Calculated properties

rhombohedral Co₆Al (#148), at a pressure of 3 GPa by r2SCAN -> volume change -1.593 %
L21 TiRu₂Al by r2SCAN -> DOS near EF (about ±0.2 eV) 0.882 states/eV per atom, Fermi-surface average of vF 3.425 10⁵ m/s, isotropic shear modulus μ (Hill approximation) 100.9 GPa, aggregate Young's modulus Y (VRH) 263.4 GPa, C11 364.4 GPa, C12 156.9 GPa
Zr4Ti4ZnAg3 (I4mm) by AM05 (remark: doubtful: it includes the strain energy of another functional's geometry) -> formation energy -0.07 eV per atom
tetragonal ordered Hf₀.₅Zr₀.₅PtPd₂ (#123), -1.6% (110) biaxial strain by PBEsol (remark: doubtful: the average over energy may be far from the value at the Fermi level itself, and can even change the other way) -> DOS near EF (about ±0.2 eV) 0.227 states/eV per atom
NiCdF6 (R-3), +2% uniaxial strain along [0001], other dimensions held by r2SCAN -> strain energy Es 0.570 meV per atom, uniaxial tensile stress (negative in compression) 1.599 GPa
triclinic C₄N₅S₃ (#2), at a pressure of 2 GPa by r²SCAN+D3(BJ) -> volume per atom 12.4 Å3/atom [experiment: C4N5S3 (P-1) at ambient pressure: volume 14.26 Å³/atom (293 K, diffraction)]
Ga2Al5P4As3 (R3m) by r2SCAN -> volume per atom 21.4 Å3/atom
Lu2S2Te (P-3m1) by LDA -> volume per atom 23.5 Å3/atom